DFT results

We ran DFT (r2SCAN) on a sheet of TiHfS2Se2 (in-plane εxx = εyy = -0.8%) and found that its average nearest-neighbor distance is 2.498 Å, its separation of the outermost nuclei along the surface normal is 3.132 Å, its shortest bond length from Ti to its first coordination sphere is 2.442 Å and its maximum distance from Ti to its first-shell neighbors is 2.568 Å.
We ran PET-OMAD-S (machine-learned potential) on TiMoN in R3m (remark: without LO-TO splitting) and found that its maximum zone-center phonon frequency (no LO-TO splitting) is 595 cm-1.
We ran MACE-MPA-0 (machine-learned potential) on YLu3Ni4Sb4 in P-43m (at 12 GPa) (remark: without LO-TO splitting) and found that its maximum zone-center phonon frequency (no LO-TO splitting) is 249 cm-1.
When a sheet of SnGeSeTe (+1% uniaxial strain along a shortest lattice vector) is calculated with rev-vdW-DF2, the calculated E_gap is 0.58 eV.
We ran DFT (r2SCAN) on Ni11MgO16 in C222 and found that its magnetization M is 0.50 Bohr magnetons per atom.
When CoRh7Ru6 in P3m1 is calculated with MACE-MPA-0 (machine-learned potential), the atomic volume is 13.8 Å^3/atom.
When wurtzite ZnSe in P63mc (ε_biax = -0.75% in the (0001) plane) is calculated with rSCAN, the E_strained − E_unstrained is 1.403 meV atom⁻¹ and the ⟨σ∥⟩ (tension positive) is -1.066 GPa.
We ran DFT-PBEsol on Ti2ZrHfO8 in Pm (-2% [001] uniaxial strain) and found that its calculated smallest direct gap is 3.417 eV.
When In8GeSiO16 in P-1 (at 4 GPa) is calculated with TPSS (remark: doubtful), the harmonic average of the effective mass of holes over crystal directions is 5.106 m₀.
We ran DFT (LDA) on AlGa2YN4 in Pm (ε_biax = -1.6% in the (001) plane) and found that its maximum distance from Y to its first-shell neighbors is 2.268 Å and its strain perpendicular to the (001) plane is 1.455 %.
When NaSbO2 in P4mm (ε_biax = -2% in the (110) plane) is calculated with DFT-PBEsol, the average nearest-neighbor distance is 2.131 Å, the shortest bond length from Sb to its first coordination sphere is 2.081 Å and the maximum distance from Sb to its first-shell neighbors is 2.081 Å.
When Si6C5Ge in P3m1 is calculated with optB88-vdW (remark: doubtful), the N(E) within ~0.4 eV of EF is 0.144 states/eV per atom.
We ran DFT (LDA) on ordered Sc0.75Al0.25N in Pmmm (ε_biax = +1.5% in the (100) plane) and found that its E_strained − E_unstrained is 7.461 meV atom⁻¹ and its ⟨σ∥⟩ (tension positive) is 7.589 GPa.
We ran DFT-PBE on CdTe (-1.5% [111] uniaxial strain) (remark: without LO-TO splitting) and found that its maximum zone-center phonon frequency (no LO-TO splitting) is 133 cm-1. As measured, unstrained CdTe (F-43m) has a highest zone-centre phonon of 141 cm⁻¹ (Raman scattering).
When MoNb2ZrN4 in P2/m is calculated with MACE-MPA-0 (machine-learned potential), the shear modulus (VRH average) is 134.2 GPa and the polycrystalline Young's modulus (Hill) is 354.8 GPa.
When MoRu2Ir2Al4 in P3m1 is calculated with PET-OMat-S (machine-learned potential), the formation enthalpy is -0.17 eV/atom.
We ran PET-OMAD-S (machine-learned potential) on SnMg4N4 in P-43m and found that its shear modulus (VRH average) is 76.08 GPa, its polycrystalline Young's modulus (Hill) is 187.4 GPa, its elastic constant C11 is 227.4 GPa, its elastic constant C12 is 60.82 GPa, its elastic constant C44 is 71.61 GPa and its ν (Hill average) is 0.232.
We ran DFT-PBEsol on Ru2BaSrO6 in P4/mmm and found that its atomic volume is 12.3 Å^3/atom.
We ran r2SCAN+rVV10 on SrPbZr2O6 in P4/mmm (remark: doubtful) and found that its harmonic average of the effective mass of holes over crystal directions is 1.491 m₀.
We ran PET-OMat-S (machine-learned potential) on InScY2N4 in P2/m and found that its atomic volume is 13.5 Å^3/atom.
We ran SevenNet-0 (machine-learned potential) on Cs3PBr6 in Fm-3m and found that its atomic volume is 42.2 Å^3/atom.
We ran DFT (LDA) on ordered Ti0.5Zr0.5N in P-6m2 (+3% (10-10) biaxial strain, out-of-plane dimension fixed) and found that its N(E) within ~0.2 eV of EF is 0.311 states/eV per atom, its mean magnitude of the group velocity on the Fermi surface is 4.896 10⁵ m/s, its E_strained − E_unstrained is 37.87 meV atom⁻¹ and its ⟨σ∥⟩ (tension positive) is 18.45 GPa.
When Fe2BiTiO6 in R3 (under an applied pressure of 9 GPa) is calculated with DFT-PBE, the N(E) within ~0.2 eV of EF is 0.733 states/eV per atom and the highest spin magnetic moment among all atomic sites is 3.520 μ_B.
We ran MACE-MPA-0 (machine-learned potential) on Sn3S2Te in I4/mmm and found that its formation enthalpy is -0.33 eV/atom.